Computed values

When MgCd3Se4 (I-42m) is calculated with HSE06 hybrid DFT, the calculated smallest direct band-gap energy E_g,dir is 2.04 eV.
When ZrAu3 intermetallic (Pmmn) is calculated with r2SCAN meta-GGA, the bulk modulus is 159 GPa.
We ran r²SCAN, with faces that a learned potential relaxed and DFT didn't on hexagonal FeInO3 (face: (1 0 10)) and found that its formation energy of a 5 nm nanoparticle from MLIP-relaxed slabs (no DFT relaxation) is -1.619 eV/atom.
We ran r2SCAN meta-GGA on the lithium iron chromium oxide Li3FeCr2O6 (C2/m) and found that its net spin moment is 0.0 μB/atom.
When Fe3AlGe (R-3m) is calculated with r2SCAN meta-GGA, the heat of formation is -0.1 eV/atom.
Measurements on KVO3 (Pbcm) find a band gap of 3.1 eV (powder, 295 K, diffuse reflectance). When potassium metavanadate (Pbcm) is calculated with HSE06 hybrid DFT, the calculated smallest direct band-gap energy E_g,dir is 4.65 eV.
When cubic pyrochlore scandium pyrogermanate is calculated with r2SCAN meta-GGA, the ρ_calc is 5.19 g/cc, the E_hull (compound itself excluded from the hull) is -10 meV atom⁻¹ and the cohesion energy is 5.99 eV/atom.
We ran r2SCAN meta-GGA on Y15CrAu16 intermetallic (Fm-3m) and found that its heat of formation is -0.9 eV/atom.
We ran r2SCAN meta-GGA on LaY3S6 (P21/m) and found that its ρ_calc is 4.12 g/cc, its E_hull (compound itself excluded from the hull) is -11 meV atom⁻¹ and its cohesion energy is 5.86 eV/atom.
When the potassium barium tungsten oxide KBa7W8O32 (I-4) is calculated with r2SCAN meta-GGA, the volume is 17 A^3/atom.
We ran r2SCAN meta-GGA on Li3Pd (Fm-3m) and found that its bulk modulus is 38 GPa.
When SrZn2P2 (P-3m1) is calculated with r2SCAN meta-GGA, the r2SCAN electronic dielectric constant is 9.53.
When Mg2VO3 (Immm) is calculated with r²SCAN+U, the net spin moment is 0.0 μB/atom.
When Pb2O3 (P21/c) is calculated with G0W0 from r²SCAN (with r²SCAN's spin-orbit coupling added), the calculated direct QP gap (G₀W₀+SOC) is 2.29 eV and the calculated offset of the smallest direct gap above the band gap in G0W0 with SOC is 0.10 eV.
In experiments on LaOBr (P4/nmm), the optical gap is 5.35 eV (powder, diffuse reflectance edge). We ran HSE06 hybrid DFT on lanthanum oxybromide (P4/nmm) and found that its calculated bandgap is 5.5 eV.
When AgBi3Te5 (P3m1) is calculated with r²SCAN+rVV10, the volume is 32 A^3/atom.
We ran r2SCAN meta-GGA on the P interstitial in manganese cobalt boride MnCo10B3 (Fm-3m) and found that its binding energy of a single interstitial P atom is 0.74 eV, its partial atomic volume of a single added P atom is 2.2 Å3 and its total magnetic moment of the cell with one extra P atom relative to the pristine cell is -3.07 μ_B.
We ran r²SCAN+rVV10 on Cu2SnSe2S (Cmc21) and found that its heat of formation is -0.3 eV/atom.
We ran r2SCAN meta-GGA on Sc2CuAl3 intermetallic (R-3m) (remark: the magnetic order is undecided) and found that its net spin moment is 0.0 μB/atom.
We ran r2SCAN meta-GGA on ZnInAsTe (Pmn21) and found that its volume is 29 A^3/atom.
When the titanium copper antimonide Ti2CuSb3 (P-4m2) is calculated with GGA-PBEsol, the bulk modulus is 106 GPa.
When MgCd2SeS2 (Cc) is calculated with r²SCAN+rVV10, the bulk modulus is 59 GPa.
We ran r2SCAN meta-GGA on MoBe16Sn7Ge8As32 (P-4) (remark: the magnetic order is undecided) and found that its highest magnetic moment on any atom is 1.32 μ_B, its saturation magnetization is 0.02 T and its energy gain of the FM state over the most stable alternative spin configuration is -1 meV per magnetic atom.
When V7In intermetallic (I4/mmm) is calculated with GGA-PBEsol, the volume is 14 A^3/atom.